1. monoclinic Cu3Ni2 (space group C2/m), -3% uniaxial strain along [100], other dimensions held: MACE-MPA-0 (machine-learned potential) strain energy 9.544 meV atom⁻¹, longitudinal stress in uniaxial tension (+) or compression (−) -9.208 GPa
2. rhombohedral InAgSe2 (space group R-3m): DFT (PBEsol) unit-cell parameter a 3.939 Å, lattice constant c 19.36 Å, density 7.288 g/cc, nearest-neighbor distance averaged over all atoms 2.787 Å, shortest In nearest-neighbour distance 2.792 Å, longest In–neighbour distance in the first coordination sphere 2.792 Å [experiment: a = 3.947, c = 19.884 Å (α-NaFeO2 type, 300 K, high-pressure phase, metastable at 1 bar); InAgSe2 (chalcopyrite, I-42d): density 5.81 g/cm³ (X-ray)]
3. LiMnSeTe (space group Cm): PET-OMat-S (machine-learned potential) V/N 26.2 Å3/atom
4. orthorhombic AlGaNSb (space group Pmm2): DFT (PBE) density of states N(E) averaged over approximately EF ± 0.2 eV 0.302 states/eV per atom, Fermi-surface average of vF 7.266 10⁵ m/s
5. MnNiP (space group P-62m), +1.6% biaxial strain in the (11-20) plane, other dimensions held: DFT (PBEsol) density of states N(E) averaged over approximately EF ± 0.2 eV 0.617 states/eV per atom, spin polarisation of the electronic states near the Fermi level -59.68 %, largest single-site spin moment (m_max) 2.371 Bohr magnetons, strain energy 7.545 meV atom⁻¹, average in-plane stress (tensile positive) 6.847 GPa
6. trigonal Sn2Ge5Si (space group P3m1): DFT (PBEsol) unit-cell parameter a 4.142 Å, lattice constant c 13.61 Å, density 5.162 g/cc, nearest-neighbor distance averaged over all atoms 2.518 Å, shortest Si nearest-neighbour distance 2.497 Å, longest Si–neighbour distance in the first coordination sphere 2.590 Å
7. SnGeBi4Te8, 2D form: revTPSS electron band mass 0.10 m₀
8. altaite (PbTe): PET-OMat-S (machine-learned potential) V/N 35.5 Å3/atom [experiment: volume 33.73 Å³/atom (diffraction)]
9. rhombohedral Be2RbBO3F2 (space group R32), -2.4% biaxial strain in the (0001) plane: PBE0@PBE calculated minimum vertical band gap 8.522 eV [experiment: unstrained Be2RbBO3F2 (R32): optical gap 7.75 eV (UV absorption edge)]
10. rutile GeO2 (space group P42/mnm), -0.5% biaxial strain in the (001) plane: DFT (PBEsol) (remark: without LO-TO splitting) highest optical phonon frequency at Γ 826 cm-1 [experiment: unstrained GeO2 (rutile-type, P42/mnm): highest zone-centre phonon 873 cm⁻¹ (300 K, micro-Raman spectroscopy)]
11. monoclinic Sc2GeSiO7 (space group Cm), at 12 GPa: DFT (PBEsol) calculated VBM–CBM gap 4.80 eV
12. trigonal Y2PTe2S (space group P-3m1), at 2 GPa: r2SCAN meta-GGA density of states N(E) averaged over approximately EF ± 0.2 eV 0.913 states/eV per atom